Computed values

crystal & space group & system & functional & volume [Å³ per atom] & expt. \\
\hline
Mn$_3$SnC & #221 & - & r2SCAN meta-GGA & 13.7 & - \\
LiIr3 & Imm2 & - & r2SCAN meta-GGA & 13.6 & volume 13.57 Å³/atom (diffraction) \\
CaCdO2 & Pnma & no spin & r2SCAN meta-GGA & 13.4 & - \\
monoclinic BeCuGaSe$_{3}$ & No. 8 & - & r2SCAN meta-GGA & 20.2 & - \\
triclinic CuF$_{6}$Sn & No. 2 & - & r²SCAN+rVV10 & 12.5 & volume 13.44 Å³/atom (diffraction) \\
PbBi2Nb2O9 & I4/mmm & - & r²SCAN+rVV10 & 13.4 & volume 13.78 Å³/atom (diffraction) \\
Pb31FeSe32 & Pm-3m & - & r²SCAN+rVV10 & 28.6 & - \\
KSbTeO6 & P-31c & - & HSE06 hybrid DFT & 16.0 & - \\
tetragonal Nb$_{7}$W & No. 139 & - & r2SCAN meta-GGA & 17.7 & - \\
CsCl-type MgY & - & - & r²SCAN+rVV10 & 27.5 & volume 27.20 Å³/atom (diffraction) \\
orthorhombic Pt$_{2}$Rh & No. 71 & spin polarisation off & r2SCAN meta-GGA & 14.8 & - \\
trigonal ordered Ba$_{0.125}$Sr$_{0.875}$Ta$_{4}$O$_{11}$ & No. 149 & - & r2SCAN meta-GGA & 13.2 & - \\
orthorhombic BiTaO$_{4}$ (bismuth tantalate) & No. 52 & - & HSE06+D3 & 13.5 & volume 13.72 Å³/atom (diffraction) \\
monoclinic BiIn$_{7}$S$_{48}$Sb$_{24}$ & No. 8 & - & HSE06+D3 & 24.5 & - \\
orthorhombic BC$_{2}$V$_{4}$ & No. 63 & - & r2SCAN meta-GGA & 9.8 & - \\
monoclinic Ga$_{6}$SnTe$_{10}$ & No. 5 & - & r²SCAN+rVV10 & 31.7 & - \\